Y2Mo3Sn4 intermetallic (space group Immm) was studied in r2SCAN (remark: the magnetic order is undecided), where its largest atomic moment equals 0.47 μB, its magnetisation equals 0.05 T, its size of the spin polarisation at Fermi level equals 16 % and its lead of parallel spins over the best other order equals 0.0 meV per magnetic atom.

Within r2SCAN, Ti3MoRe intermetallic (space group R3m) is found to have a largest atomic moment of 0.23 μB, a magnetisation of 0.07 T, a size of the spin polarisation at Fermi level of 5 % and a lead of parallel spins over the best other order of 2 meV per magnetic atom.

Within r2SCAN, Cu3Ni(OH)6Cl2 (space group R-3m) (remark: the magnetic order is undecided) is found to have a largest atomic moment of 1.68 μB, a magnetisation of 0.31 T and a lead of parallel spins over the best other order of 0.0 meV per magnetic atom.

Within r2SCAN+U, CuNiO2 (copper nickel oxide) (space group C2/m) is found to have a largest atomic moment of 1.64 μB and a magnetisation of 0.00 T.

Cu3Mo2O9 (copper molybdenum oxide) (space group P-1) was studied in r2SCAN (remark: the magnetic order is undecided), where its largest atomic moment equals 0.65 μB, its magnetisation equals 0.06 T and its lead of parallel spins over the best other order equals -17 meV per magnetic atom. Experimentally, Cu3Mo2O9 (monoclinic P2_1/m, P21/m) has an ordered moment of 0.69 μB (for Cu, 1.6 K, neutron powder diffraction).

Pa2Sb3Te (space group P4mm) was studied in r2SCAN+rVV10 (remark: the magnetic order is undecided), where its largest atomic moment equals 0.97 μB, its magnetisation equals 0.13 T, its size of the spin polarisation at Fermi level equals 38 % and its lead of parallel spins over the best other order equals 1 meV per magnetic atom.

Within PBE, Ba2Ir2I (barium iridium iodide) (space group R-3m) is found to have a largest atomic moment of 0.18 μB, a magnetisation of 0.03 T, a size of the spin polarisation at Fermi level of 1 % and a lead of parallel spins over the best other order of 0.0 meV per magnetic atom.

LiCuSbO4 (space group P2/m) was studied in r2SCAN (remark: the magnetic order is undecided), where its largest atomic moment equals 0.67 μB, its magnetisation equals 0.14 T and its lead of parallel spins over the best other order equals 0.0 meV per magnetic atom.

TiTaZn intermetallic (space group I4mm) was studied in r2SCAN (remark: the magnetic order is undecided), where its largest atomic moment equals 0.19 μB, its magnetisation equals 0.00 T, its size of the spin polarisation at Fermi level equals 0.0 % and its lead of parallel spins over the best other order equals -1 meV per magnetic atom.

Ca3P (calcium phosphide) (space group Pnma) was studied in r2SCAN, where its largest atomic moment equals 0.09 μB, its magnetisation equals 0.09 T, its size of the spin polarisation at Fermi level equals 92 % and its lead of parallel spins over the best other order equals 33 meV per magnetic atom.

Within r2SCAN, Ni4SiP7 (space group P1) (remark: the magnetic order is undecided) is found to have a largest atomic moment of 0.24 μB, a magnetisation of 0.05 T, a size of the spin polarisation at Fermi level of 71 % and a lead of parallel spins over the best other order of 0.4 meV per magnetic atom.

thiospinel CuTi2S4 was studied in r2SCAN, where its largest atomic moment equals 0.28 μB, its magnetisation equals 0.06 T, its size of the spin polarisation at Fermi level equals 52 % and its lead of parallel spins over the best other order equals 7 meV per magnetic atom.

Within r2SCAN+rVV10, NaNiTe (sodium nickel telluride) (space group P4/nmm) is found to have a largest atomic moment of 0.71 μB, a magnetisation of 0.00 T, a size of the spin polarisation at Fermi level of 0.0 % and a lead of parallel spins over the best other order of -4.9 meV per magnetic atom.

Within r2SCAN, ScZrAl (space group P63/mmc) is found to have a largest atomic moment of 0.57 μB, a magnetisation of 0.00 T, a size of the spin polarisation at Fermi level of 0.0 % and a lead of parallel spins over the best other order of -31 meV per magnetic atom.

Within r2SCAN, Ti2Os intermetallic (space group P-3m1) is found to have a largest atomic moment of 1.16 μB, a magnetisation of 0.32 T, a size of the spin polarisation at Fermi level of 3 % and a lead of parallel spins over the best other order of 68.2 meV per magnetic atom.

ThPaW2B4 (thorium protactinium tungsten boride) (space group Pmn2_1) was studied in r2SCAN (remark: the magnetic order is undecided), where its largest atomic moment equals 0.08 μB, its magnetisation equals 0.02 T, its size of the spin polarisation at Fermi level equals 4 % and its lead of parallel spins over the best other order equals 1 meV per magnetic atom.